Q: What does DFT-PBEsol give for Na3Hg (space group I4/mmm)?
A: The electronic density of states near the Fermi level (within about 0.2 eV) is 0.419 states/eV per atom and the average band velocity magnitude at E_F is 7.994 10⁵ m/s.

Q: What does rVV10 give for GeIn3SbS7 (space group P3m1)?
A: The formation energy per atom is -0.54 eV per atom.

Task: estimate the AM05 result for alpha-Ge3N4 (remark: doubtful).
Answer: directional harmonic mean hole mass ⟨1/m_h*⟩⁻¹ 1.391 m_e

Q: What does HSEsol give for a two-dimensional (2D) nanosheet of SnGeO2 (uniaxial ε = +1.2% along the shortest lattice translation)?
A: The calculated band-gap energy is 3.80 eV.

Q: What does DFT-PBE give for HfWSe5 (space group I4mm)?
A: The cell volume per atom is 40.7 Å³ per atom.

Task: estimate the DFT-PBE result for Ca3TiCAs2 (space group P-6m2) (remark: not the ground state).
Answer: unit cell dimension a 3.810 Å, c-axis length 12.95 Å, mass density 3.367 g/cm^3, ⟨d_NN⟩ 2.629 Å, d_min(Ca–first shell) 2.668 Å and longest Ca–X distance (X = first-shell neighbor) 2.965 Å

Task: estimate the DFT-PBEsol result for Hf4TiN5 (space group R-3m).
Answer: mass density 12.57 g/cm^3, ⟨d_NN⟩ 2.215 Å, unit cell dimension a 3.149 Å and mean distance d_avg of the 6 nearest atoms from the Hf site 2.236 Å

Q: What does DFT-r2SCAN give for cristobalite-type AlPO4 (space group I-4)?
A: The stiffness matrix element C13 is 14.69 GPa, the stiffness matrix element C33 is 66.60 GPa, the stiffness matrix element C44 is 17.08 GPa, the Poisson's ratio (Voigt–Reuss–Hill average) is 0.104, the polycrystalline longitudinal sound velocity is 4.859 km/s and the transverse elastic wave velocity in the polycrystal is 3.229 km/s.
In experiments on AlPO4 (α-quartz type, P3121), the Poisson's ratio is 0.09 (298 K, Hill average from single-crystal constants, ultrasonic pulse), the longitudinal speed of sound is 5.29 km/s (298 K, Hill average from single-crystal constants, ultrasonic pulse) and the transverse speed of sound is 3.55 km/s (298 K, Hill average from single-crystal constants, ultrasonic pulse).

Task: estimate the CHGNet 0.3.0 (machine-learned potential) result for WC-type MoP ([1-100]–[11-20] shear strain: +2.25%) (remark: without LO-TO splitting).
Answer: maximum zone-center phonon frequency (no LO-TO splitting) 269 cm^-1
When unstrained MoP (P-6m2) is measured, the highest zone-centre phonon is 409 cm⁻¹ (single crystal, Raman at room temperature).

Task: estimate the rev-vdW-DF2 result for MoZrSe4 (space group P-6m2).
Answer: mass density 6.138 g/cm^3, ⟨d_NN⟩ 2.625 Å, unit cell dimension a 3.489 Å, c-axis length 12.91 Å and mean distance d_avg of the 6 nearest atoms from the Zr site 2.668 Å

Task: estimate the DFT-PBEsol result for Cu2AsBr (space group P3m1) (+3% [11-20] uniaxial strain).
Answer: strain averaged over the two transverse directions -1.221 %

Task: estimate the DFT-PBEsol result for theta-CuGa2 (space group P4/mmm) (+4.5% (001) biaxial strain).
Answer: lowest zone-center optical phonon frequency (negative if imaginary) 66.84 cm^-1

Task: estimate the DFT (LDA) result for Ag3Au3Sn2 (space group Pm).
Answer: calculated band-gap energy 0.00 eV

Q: What does DFT-PBEsol give for SnSi3 (space group R3m) (+3% biaxial strain in the (0001) plane)?
A: The strain along the (0001) plane normal is -1.306 %.

Task: estimate the DFT-r2SCAN result for Ba4La2Co6O13 (space group Fmmm).
Answer: largest local magnetic moment (spin contribution) 2.500 μ_B

Task: estimate the rev-vdW-DF2 result for InB2N3 (space group Fmm2).
Answer: electron effective mass 0.41 m_e

Q: What does rev-vdW-DF2 give for CuAsH4 (space group Cmmm)?
A: The formation energy per atom is 0.51 eV per atom.

Task: estimate the WC result for AgAlO2 (space group P6_3/mmc) (+3% (0001) biaxial strain).
Answer: E_strained − E_unstrained 20.75 meV/atom and average in-plane normal stress (+ tensile, − compressive) 9.380 GPa

Q: What does DFT-PBEsol give for Ga2AlN3 (space group Imm2) (+2% strain along the [010] axis, no transverse cell relaxation)?
A: The calculated band-gap energy is 2.22 eV.
Measurements on Ga2AlN3 (alloy, P63mc) find a band gap of 4.09 eV (film, photoluminescence peak).

Task: estimate the DFT (LDA) result for Zr2Au2In (space group P4/mbm) (remark: doubtful: it includes the strain energy of another functional's geometry).
Answer: formation energy per atom -0.59 eV per atom

Task: estimate the DFT-PBE result for Sr2MgReO6 (space group Fm-3m) ([001]–[110] shear strain: +3.6%).
Answer: magnetization M 0.10 Bohr magnetons per atom

Q: What does DFT-PBEsol give for RuNiAl4 (space group I4/mmm) (-1% (001) biaxial strain)?
A: The cell volume per atom is 15.6 Å³ per atom.

Q: What does DFT-PBE give for 2H-SiC (space group P63mc) (-1% uniaxial strain along [1-100]) (remark: without LO-TO splitting)?
A: The maximum zone-center phonon frequency (no LO-TO splitting) is 819 cm^-1.
Experimentally, unstrained SiC (3-layer polytype, F-43m) has a highest zone-centre phonon of 795 cm⁻¹ (Raman).

Task: estimate the DFT-PBE result for a two-dimensional (2D) nanosheet of WSeTe (uniaxial ε = +6% along the shortest lattice translation).
Answer: work function Φ 4.82 eV

Q: What does DFT-PBE give for TiNiP (space group Pnma)?
A: The largest local magnetic moment (spin contribution) is 0.000 μ_B.

Q: What does DFT-PBEsol give for Li2SrNb2O7 (space group Cmcm) (-1.5% [010] uniaxial strain)?
A: The E_strained − E_unstrained is 1.942 meV/atom and the axial stress under uniaxial loading (tensile positive) is -3.385 GPa.

Task: estimate the rev-vdW-DF2 result for WMo3SeTe7 (space group P3m1) (-0.75% biaxial strain in the (0001) plane).
Answer: electron effective mass 0.49 m_e

Q: What does HSE03 give for MnCoC2O6 (space group R-3)?
A: The largest local magnetic moment (spin contribution) is 4.259 μ_B.

Task: estimate the PET-MAD-S 1.6+D3(BJ) (machine-learned potential) result for cubic KNbO3 ((001) in-plane biaxial strain of +3%, no out-of-plane cell relaxation) (remark: without LO-TO splitting).
Answer: maximum zone-center phonon frequency (no LO-TO splitting) 438 cm^-1
In experiments on unstrained KNbO3 (cubic, Pm-3m), the highest zone-centre phonon is 815 cm⁻¹ (1180 K, LO3 mode, IR reflectance).

Task: estimate the DFT-PBE result for Ta3Sb (space group Pm-3n).
Answer: mass density 14.85 g/cm^3, ⟨d_NN⟩ 2.727 Å, unit cell dimension a 5.297 Å and mean distance d_avg of the 14 nearest atoms from the Ta site 3.078 Å
Experiment gives Ta3Sb (Pm-3n) a = 5.259 Å (A15).

Task: estimate the PET-OMat-S (machine-learned potential) result for HfZr2Se6 (space group P-3m1) (at 2 GPa).
Answer: cell volume per atom 23.3 Å³ per atom

Q: What does DFT-PBEsol give for Sn2GeSeTe2 (space group P3m1) (+1% (0001) biaxial strain)?
A: The cell volume per atom is 28.1 Å³ per atom.